{"formula": "(100) tetragonal O3SrTi surface", "case": "11.1 Å film", "observed": "O3SrTi (cubic perovskite, Pm-3m): ionisation energy 7.5 eV ((001) face, photoelectron spectroscopy)", "xc": "r²SCAN+D3(BJ)-ATM", "ionization potential [eV]": 6.54}
{"formula": "(100) tetragonal HfO2 surface", "sg": "P42/nmc", "case": "9.0 Å film", "xc": "GGA-PBE", "ionization potential [eV]": 5.02}
{"formula": "K2S", "sg": "Fm-3m", "case": "(111) surface, 8.5 Å film", "xc": "r²SCAN", "ionization potential [eV]": 3.33}
{"formula": "(11-20) rhombohedral CdTe2Zn surface", "sg": "R3m", "case": "6.6 Å film", "xc": "PBE0@PBE", "ionization potential [eV]": 6.06}
{"formula": "(0001) α-quartz O2Si surface", "case": "7.4 Å film", "observed": "O2Si (amorphous): ionisation energy 9.4 eV", "xc": "GGA-PBEsol", "ionization potential [eV]": 8.45}
{"formula": "Ga2SeS", "sg": "P3m1", "case": "sheet, 1 layer", "xc": "PBEsol+D3(BJ)", "remark": "doubtful", "ionization potential [eV]": 5.74}
{"formula": "(001) B1 ClLi surface", "case": "12.7 Å film", "xc": "HSEsol", "ionization potential [eV]": 8.05}
{"formula": "(110) tetragonal ClCsITl surface", "sg": "P4mm", "case": "14.1 Å film", "xc": "LDA", "ionization potential [eV]": 5.25}
{"formula": "rhombohedral BrPW", "sg": "R3m", "case": "sheet, 1 layer", "xc": "PBE+D3(BJ)", "remark": "doubtful", "ionization potential [eV]": 6.00}
{"formula": "(110) t-LaO4V surface", "case": "5.3 Å film", "xc": "HSE", "ionization potential [eV]": 8.15}
{"formula": "(0001) Na3As-type AsRb3 surface", "sg": "P63/mmc", "case": "5.4 Å film", "xc": "GGA-PBE", "ionization potential [eV]": 2.02}
{"formula": "(11-20) trigonal C2SiSn surface", "sg": "P3m1", "case": "8.4 Å film", "xc": "PBE0@PBE", "ionization potential [eV]": 5.68}
{"formula": "PbSnS2", "sg": "Amm2", "case": "(010) surface, 8.1 Å film", "xc": "HSE06@PBE", "ionization potential [eV]": 5.57}
{"formula": "chalcopyrite ZnSiP2", "sg": "I-42d", "case": "(110) surface, 5.7 Å film", "xc": "GGA-PBEsol", "ionization potential [eV]": 5.51}
{"formula": "(110) cubic SeZn surface", "case": "12.2 Å film", "observed": "ionisation energy 6.82 eV ((110) face, photothreshold)", "xc": "HSE", "ionization potential [eV]": 6.34}
{"formula": "(11-20) rhombohedral BaPbSSe surface", "sg": "R3m", "case": "9.0 Å film", "xc": "GGA-PBE", "ionization potential [eV]": 4.12}
{"formula": "Sb2SeTe2", "case": "Va(Se)⁰ defect in a sheet, 35-atom cell", "xc": "GGA-PBE", "remark": "doubtful", "ionization potential [eV]": 4.64}
{"formula": "(110) tetragonal CdMgO2 surface", "sg": "P4/mmm", "case": "6.9 Å film", "xc": "PW91", "ionization potential [eV]": 4.33}
{"formula": "(11-20) CuPt-ordered AlAs2Ga surface", "sg": "R3m", "case": "6.0 Å film", "xc": "PW91", "ionization potential [eV]": 5.11}
{"formula": "(11-20) trigonal CuS2Sc surface", "sg": "P3m1", "case": "5.6 Å film", "xc": "GGA-PBEsol", "ionization potential [eV]": 4.95}
{"formula": "LaTaO4", "sg": "P2/c", "case": "(010) surface, 11.3 Å film", "xc": "r²SCAN+D3(BJ)-ATM", "ionization potential [eV]": 7.04}
{"formula": "MgHg2Te3", "sg": "I-4m2", "case": "(100) surface, 4.6 Å film", "xc": "GGA-PBEsol", "ionization potential [eV]": 5.29}
{"formula": "(11-20) rhombohedral BiLi2NbO6 surface", "sg": "R-3", "case": "10.5 Å film", "xc": "GGA-PBEsol", "ionization potential [eV]": 7.15}
{"formula": "(0001) rhombohedral AlGaO3 surface", "sg": "R-3", "case": "17.9 Å film", "xc": "HSE06@PBE", "ionization potential [eV]": 7.87}